formula	symmetry	system	expt.	method	remark	result
SnAs2O7	P212121	-	-	r²SCANh	-	calculated min. direct gap 3.81 eV; calculated electronic band gap E_g with SOC included 3.81 eV; calculated density 4.15 g/cm³; signed distance to the hull of all other phases (positive above) 77 meV atom⁻¹
BaHgSnS4	Ama2	-	band gap = 2.77 eV (powder)	PBE	-	calculated min. direct gap 1.83 eV
Ba2H3Cl	P-3m1	-	-	r²SCANh	-	calculated min. direct gap 3.59 eV; calculated density 4.21 g/cm³; signed distance to the hull of all other phases (positive above) 4 meV atom⁻¹
NaPrSe2	R-3m	-	-	r²SCAN+rVV10	4f levels left out	calculated min. direct gap 2.75 eV
Sr2FeCrO6	P1	-	-	r²SCAN+U	-	calculated min. direct gap 0.57 eV
Li4Ca3Si2N6	P-1	-	-	HSE06	-	calculated min. direct gap 4.14 eV
La3SnSe3	C2	-	-	r2SCAN	-	calculated min. direct gap 0.42 eV
HfS2	P63mc	-	-	HSE06	-	calculated min. direct gap 2.81 eV
Ba3MnSe4	I-43m	-	-	r2SCAN	-	calculated min. direct gap 2.16 eV
Cs5GdS4	P42/nmc	-	-	PBE	-	calculated min. direct gap 2.26 eV
C3O2	Cmc21	-	-	HSE06	-	calculated min. direct gap 2.19 eV
Ba3Si2O7	R3m	-	-	HSE06	-	calculated min. direct gap 4.11 eV; calculated density 4.67 g/cm³; signed distance to the hull of all other phases (positive above) 123 meV atom⁻¹
Cs2AuScBr6	I4/mmm	spin polarization neglected	-	r²SCAN+rVV10	-	calculated min. direct gap 2.51 eV
NiMnO2(OH)	Cmc21	-	-	r²SCAN+U	-	calculated min. direct gap 2.32 eV
Sr2NiRhO6	I4/m	-	-	r²SCAN+U	-	calculated min. direct gap 0.54 eV
Ag2Se	Cmcm	-	Ag2Se (P212121): band gap = 0.15 eV	HSE06	-	calculated min. direct gap 1.60 eV
CaF2	P63/mmc	-	CaF2 (Fm-3m): density = 3.18 g/cm³ (natural); CaF2 (fluorite, Fm-3m): smallest direct gap = 11.7 eV (single crystal, Γ15-Γ1 interband transition, above exciton peak, reflection spectra)	HSE06	-	calculated min. direct gap 8.19 eV; calculated density 3.46 g/cm³
NaNiF3	R3	-	-	r2SCAN	-	calculated min. direct gap 3.35 eV
O3N2H6S4	P1	-	-	r²SCAN+D4	-	calculated min. direct gap 3.44 eV
NaBaPtF	P4/nmm	-	-	HSE06	-	calculated min. direct gap 1.96 eV; calculated density 6.56 g/cm³; signed distance to the hull of all other phases (positive above) 181 meV atom⁻¹
(H3O)2Sr(SO4)2	C2	-	-	r²SCAN+rVV10	-	calculated min. direct gap 6.35 eV
SrMg4PbSb2	R-3m	-	-	HSE06	-	calculated min. direct gap 1.29 eV
α-CaSiN2	-	-	optical gap = 4.5 eV (at an unstated temperature, by diffuse reflectance)	r2SCAN	-	calculated min. direct gap 4.12 eV
BaLaMgTaO6	F-43m	-	-	HSE06	-	calculated min. direct gap 5.11 eV; calculated density 7.39 g/cm³; signed distance to the hull of all other phases (positive above) 69 meV atom⁻¹